When tetragonal RhCuAl₂ [P4/mmm] is calculated with DFT (PBE), the C33 is 181.9 GPa, the C44 is 97.85 GPa and the ν_VRH is 0.315.
When Cu substituting for Zn in a sheet of MgZnCl4 (16.7% Cu) is calculated with AM05, the total spin magnetic moment of the cell is 1 Bohr magnetons and the largest local magnetic moment (spin contribution) is 0.464 Bohr magnetons.
When orthorhombic ZnSiN₂ is calculated with HSE03, the theoretical max. energy gap near EF is 4.407 eV and the theoretical HOMO-LUMO gap is 4.407 eV.
When an atomically thin sheet of monoclinic HfZr₂SnSe₈ [C2/m] (2L) is calculated with PBE+D3(BJ), the average nearest-neighbour interatomic distance is 2.673 angstrom, the geometric thickness (center to center of the outermost atoms) is 9.493 angstrom and the mean interlayer d-spacing is 6.108 angstrom.
When a (010) film of Pd3P (about 7 Å thick) is calculated with DFT (PBEsol), the vacuum work function is 4.8 eV.
We ran DFT (PBEsol) on a trigonal CdCuS₂(11-20) slab [P3m1] (7.6 Å thick) and found that its N(E) within ~0.2 eV of EF is 0.504 states/eV per atom.
When vacancy-ordered double perovskite Rb2PtCl6 [Fm-3m] is calculated with GW (G₀W₀@PBE), the theoretical electronic band gap is 4.1 eV.
We ran DFT (PBE) on a WZ InP(10-10) slab (3.6 Å thick) and found that its average nearest-neighbour interatomic distance is 2.521 angstrom, its geometric slab thickness excluding atomic radii is 1.854 angstrom and its smallest interatomic separation is 2.521 angstrom.
We ran DFT (PBE) on a neutral vacant nitrogen site (next to 3 Ga and 1 Sc) in trigonal Ga₃ScAl₂N₆ [P31m] (36-atom simulation cell) (remark: doubtful) and found that its total spin magnetic moment of the cell is 1 Bohr magnetons.
We ran DFT (PBEsol) on a rhombohedral CoPd(11-20) slab [R-3m] (7.9 Å thick) and found that its magnetic moment is 1.1 Bohr magnetons per atom.
We ran DFT (PBE) on a neutral molybdenum self-interstitial in monoclinic Mo₃ReS₆Se₂ [Cm] (24-atom supercell, referenced to the pure elements) (remark: doubtful: it includes the strain energy of another functional's geometry) and found that its formation enthalpy is 1.6 eV.
When the (10-10) surface of hcp Ru [P63/mmc] (9.3 Å film) is calculated with DFT-LDA, the surface formation energy is 3.6 J m⁻².
When a (111) thin film of ThTl₃ (thickness ~11 Å, Y replacing the outermost Th atoms) is calculated with DFT (PBEsol) (remark: doubtful), the N(E) within ~0.2 eV of EF is 0.711 states/eV per atom.
When tetragonal ordered ScAuSn₀.₅Ge₀.₅ [P-4m2] is calculated with PET-OMat-S (machine-learned potential), the Debye temperature ΘD from the average sound velocity is 249.7 K.
We ran DFT (PBEsol) on a phosphorus-on-selenium substitution in a sheet of ordered AlTe₀.₅Se₀.₅ (1 of 9 replaced) and found that its theoretical max. energy gap near EF is 1.267 eV and its theoretical HOMO-LUMO gap is 0.107 eV.
We ran DFT (PBEsol) on the (11-20) surface of Ru2Ni [P-3m1] (5.3 Å film) and found that its vacuum work function is 4.6 eV.
When a monoclinic GeSi₂(010) slab [C2/m] (7.8 Å thick hydrogen-passivated film) is calculated with DFT (PBEsol), the theoretical electronic band gap is 1.1 eV.
We ran r2SCAN+D3(BJ) on monoclinic BiSbSeTe₂ [Pm] and found that its unit-cell parameter a is 7.366 angstrom, its lattice parameter b is 4.259 angstrom, its c lattice constant is 10.49 angstrom and its angle β between the conventional lattice vectors a and c is 102.7 °.
We ran HSE03 on an atomically thin sheet of orthorhombic BN [Fmm2] (2L) and found that its theoretical minimum direct band gap is 5.487 eV. Experiment gives BN (hexagonal (layered), P63/mmc) a smallest direct gap of 6.42 eV (film, 300 K, photocurrent excitation spectroscopy).
When monoclinic TaNbO₅ [P2/m] is calculated with LDA+U, the volume is 16 Å³/atom.
We ran r2SCAN meta-GGA on a neutral vacant titanium site (next to 2 Ge, 4 Si and 6 Ti) in monoclinic WTi₃Si₃Ge [Pm] (32-atom supercell, referenced to the pure elements) and found that its formation enthalpy is 2.7 eV.
We ran DFT (PBE) on a M'-type YTaO₄(010) slab (5.4 Å thick) and found that its theoretical electronic band gap is 4.7 eV. In the lab, YTaO4 (P2/c) shows an optical gap of 5.1 eV (at an unstated temperature, from absorption and luminescence, on a powder).
We ran PBE+D3(BJ) on a thortveitite-type Mg₂As₂O₇(110) slab [C2/m] (10.3 Å thick) (remark: doubtful: it includes the strain energy of another functional's geometry) and found that its surface formation energy is 0.7 J m⁻².
When a monoclinic PtAu₃(010) slab [C2/m] (8.5 Å thick) is calculated with DFT (PBEsol), the N(E) within ~0.2 eV of EF is 0.479 states/eV per atom.
When a trigonal ordered Mg₀.₅Cd₀.₅S₀.₅Se₀.₅(11-20) slab [P3m1] (8.4 Å thick) is calculated with SCAN (remark: doubtful: it includes the strain energy of another functional's geometry), the surface formation energy is 0.4 J m⁻².
We ran r2SCAN meta-GGA on monoclinic NiCu₆ [C2/m] and found that its smallest interatomic separation is 2.494 angstrom.
When a neutral vacant niobium site in rhombohedral TiNbCN [R3m] (28-atom simulation cell) is calculated with optB86b-vdW, the N(E) within ~0.4 eV of EF is 0.296 states/eV per atom.
We ran r2SCAN meta-GGA on a neutral copper-on-palladium antisite in orthorhombic PdCu₇ [Pmmm] (Pd-rich limit, 32-atom supercell) (remark: doubtful: it includes the strain energy of another functional's geometry) and found that its formation enthalpy is 0.0 eV.
When a (100) thin film of ordered Hf₀.₅Zr₀.₅Si (approximately 11 Å thick, indexed in the unit cell of the ordered structure) is calculated with rSCAN, the N(E) within ~0.2 eV of EF is 0.467 states/eV per atom.
When the (001) surface of FeGa3 [P42/mnm] (6.5 Å film) is calculated with DFT (PBEsol), the surface formation energy is 1.9 J m⁻².
When an omega-Ti(11-20) slab (4.5 Å thick) is calculated with DFT (PBEsol), the surface formation energy is 2.1 J m⁻². In experiments on Ti (phase not stated), the mean surface energy is 1.69 J/m² (at the melting point).
We ran HSE06+D3(BJ) on w-AlN and found that its theoretical electronic band gap is 5.5 eV. In experiments on AlN (P63mc), the band gap is 6.2 eV (wurtzite, 300 K, direct).